DFT results

| Crystal | Space group | System | Functional | Remark | Result | experiment |
|---|---|---|---|---|---|---|
| ordered Cd0.2Hg0.8Se0.2Te0.8 | R3m | - | DFT (LDA) | - | E_f -0.18 eV/atom | - |
| Mg2Pd3Sb | P-3m1 | - | DFT-PBEsol | - | electrical resistivity at 300 K 18.2 μΩ-cm | - |
| hexagonal CdS | - | +3% biaxial strain in the (0001) plane | Stillinger-Weber (force field) | - | V/N 26.0 Å3/atom | unstrained CdS (P63mc): volume = 25.12 Å³/atom (diffraction) |
| BaNi2Si2 | C2/m | - | MACE-MPA-0 (machine-learned potential) | - | E_f -0.56 eV/atom | - |
| ordered Ba0.5Ca0.5F2 | I41/amd | - | PET-MAD-S 1.6 (machine-learned potential) | - | V/N 16.5 Å3/atom | - |
| ordered Sn0.5Ge0.5MoO4 | Imm2 | - | SCAN | not the ground state | net spin moment 0.33 μB per atom | - |
| ordered Ta0.5Nb0.5Pd | P4/mmm | - | hybrid DFT (HSE06) | - | electronic density of states near the Fermi level (within about 0.2 eV) 0.626 states/eV per atom | - |
| antiperovskite Ba3SnO | Pm-3m | - | DFT (r2SCAN) | - | density 5.557 g cm⁻³; mean nearest-neighbor separation 2.960 Å; lattice constant a 5.466 Å; Ba-site bond length averaged over the 2 nearest neighbours 2.733 Å | a = 5.444 Å (single crystal, 295 K, single-crystal XRD) |
| GdFe2 | F-43m | - | PBEsol+SOC | - | net spin moment 1.02 μB per atom | GdFe2 (C15 Laves phase, Fd-3m): saturation moment per atom = 1.18 μB |
| NiWO4 (nickel tungsten oxide) | P2/c | +1% biaxial strain in the (001) plane | r2SCAN+rVV10 | not the ground state | largest atomic spin magnetic moment 1.677 Bohr magnetons; strain energy 1.953 meV per atom; direction-averaged in-plane stress σ_ip (positive for tension) 2.953 GPa | unstrained NiWO4 (P2/c): ordered moment = 2.25 μB (single crystal, for Ni, single-crystal neutron diffraction) |
| CsMg2GaSe4 (cesium magnesium gallium selenide) | I-42m | - | DD-r2SCANH | - | calculated direct gap E_g,dir 2.924 eV | - |
| intermetallic ZrCu2Ni2Ga | Imm2 | - | MN15-L | - | electronic density of states near the Fermi level (within about 0.2 eV) 0.720 states/eV per atom | - |
| HfPt3Zr4N2 (hafnium platinum zirconium nitride) | Fmmm | - | hybrid DFT (HSE06) | - | calculated bandgap 0.00 eV | - |
| Ta2Zr2VN5 (tantalum zirconium vanadium nitride) | P-6m2 | on the lattice of Ta2Nb2VN5 | DFT (r2SCAN) | - | mean nearest-neighbor separation 2.170 Å; Zr-site bond length averaged over the 6 nearest neighbours 2.257 Å | - |
| HfSe (hafnium selenide) | P63/mmc | - | DFT (r2SCAN) | - | electronic density of states near the Fermi level (within about 0.2 eV) 0.270 states/eV per atom; mean magnitude of the group velocity on the Fermi surface 5.560 10⁵ m/s | - |
| Sr2FeTaO6 (strontium iron tantalum oxide) | Fm-3m | - | hybrid DFT (HSE06) | not the ground state | net spin moment 0.50 μB per atom | - |